DFT results

When cubic Lu3RhZn2N (Fd-3m) is calculated with PBEsol, the shear modulus is 57 GPa and the Young's modulus is 148 GPa. When a (010)-oriented monoclinic AcNbO4 surface (Cc) is calculated with r2SCAN, the surface energy is 0.7 J/m². We ran r2SCAN on a (331)-oriented cubic ScHfPt2 surface (Fm-3m) and found that its surface energy is 1.4 J/m². When a (111)-oriented pyrochlore Tl2Ir2O7 surface is calculated with r2SCAN, the surface energy is 1.2 J/m². When monoclinic AgCd2InS4 (Cm) is calculated with r2SCAN+rVV10, the shear modulus is 14 GPa and the Young's modulus is 40 GPa. We ran r2SCAN+rVV10 on trigonal TlScW2O8 (P-3m1) and found that its shear modulus is 20 GPa and its Young's modulus is 52 GPa. When monoclinic Ti2BC (P21/m) is calculated with r2SCAN, the shear modulus is 162 GPa and the Young's modulus is 385 GPa. We ran r2SCAN on the (31-3) surface of LiNiSn (P21/m) (no spin) and found that its work function is 4.0 eV. When tetragonal Cd2Si3Se8 (P-4) is calculated with r2SCAN, the net moment is 0.0 μB per atom. We ran r2SCAN on trigonal RbHf9N10 (P-3m1) and found that its shear modulus is 133 GPa and its Young's modulus is 332 GPa. When trigonal TiSi2N4 (P-3m1) is calculated with r2SCAN, the bulk modulus is 103 GPa. When cubic MoO3 (P213) is calculated with HSE06, the theoretical band gap is 3.6 eV. In experiments on MoO3 (Pnma), the band gap is 2.9 eV. We ran r2SCAN on the (211) surface of Sc4WRu5 (P4/m) and found that its work function is 4.1 eV. When monoclinic BiSbSiO5 (P21) is calculated with HSE06, the theoretical least direct gap is 4.93 eV and the theoretical band gap with spin-orbit coupling is 4.33 eV. When monoclinic NaAg2Mg2Ga3S8 (P2) is calculated with r2SCAN, the shear modulus is 18 GPa and the Young's modulus is 49 GPa. We ran r2SCAN on orthorhombic AgCuVO4 (Pnma) and found that its shear modulus is 33 GPa and its Young's modulus is 89 GPa. When rhombohedral Si2ON2 (R-3m) is calculated with rev-vdW-DF2, the energy of formation is -1.6 eV per atom. Experiment gives Si2ON2 (Cmc21) a formation enthalpy of -888 kJ/mol (powder, 298.15 K, Knudsen-cell mass spectrometry). We ran r2SCAN on Al2SiO5 (Pnnm) and found that its bulk modulus is 159 GPa. When it is measured, the bulk modulus is 158 GPa (andalusite, single crystal, Reuss average from single-crystal constants, Brillouin scattering). When CaGaSiN3 (Cc) is calculated with r2SCAN, the density is 4.13 g/cm³, the energy above competing phases is 2 meV/atom and the cohesive energy is 5.17 eV/atom. We ran r2SCAN on tetragonal Pb4ZnBeSi4O14 (P-4) and found that its static permittivity is 17. We ran r2SCAN on a (201)-oriented monoclinic Ti2ZnSb3 surface (C2/m) and found that its adsorption energy of H by r2SCAN is -0.33 eV, its adsorption energy of CH3 by r2SCAN is 0.55 eV and its adsorption energy of H less that of CH3 by r2SCAN is -0.88 eV. We ran r2SCAN on orthorhombic VFe7Co4 (Immm) and found that its theoretical band gap is 0.0 eV. When a (110)-oriented fcc Ni surface is calculated with r2SCAN, the work function is 4.5 eV. In the lab, it shows a work function of 5.04 eV (fcc, single crystal, (110) face, photoemission). When Ga2S3 (P63cm) is calculated with DD-r2SCANH with spin-orbit coupling, the theoretical band gap is 4.5 eV. In experiments on Ga2S3 (Cc), the band gap is 3.2 eV. When a N atom occupying an O lattice site in hexagonal Cu3Sc2GaO6 (P63/mcm) is calculated with the study of a defect (r2SCAN, along one configuration coordinate), the room-temperature width of the acceptor's emission band is 0.42 eV and the defect's Huang-Rhys factor is 6.1. We ran LDA on the (013) surface of TaIr2 (Pnma) and found that its surface energy is 2.8 J/m². When H in an interstitial position in rhombohedral La3Pt8Bi (R3m) is calculated with r2SCAN (remark: in a cell of 12 atoms), the binding energy of one added H atom is -0.18 eV and the volume that one added H atom takes up is 6.0 Å³. When a (0001)-oriented rhombohedral Na9Ir8O24 surface (R-3) is calculated with RPBE (remark: relaxed again to a volume 9% larger than its try's), the adsorption energy of O by RPBE is 3.07 eV, the adsorption energy of OOH by RPBE is 4.30 eV and the adsorption energy of O less that of OOH by RPBE is -1.23 eV. We ran r2SCAN+rVV10 on hexagonal NaMg2Hf3 (P-6m2) and found that its energy of formation is 0.1 eV per atom. We ran r2SCAN on CsAsSe2 (C2/c) and found that its electronic permittivity by r2SCAN is 4.40. When tetragonal Sc8Ti31RuN40 (P4/m) is calculated with r2SCAN, the density is 5.29 g/cm³, the energy above competing phases is 37 meV/atom, the cohesive energy is 6.61 eV/atom and the states at Fermi level is 0.36 per eV per atom. We ran r2SCAN on monoclinic Ca4HfGeO8 (P21/m) and found that its energy of formation is -3.1 eV per atom.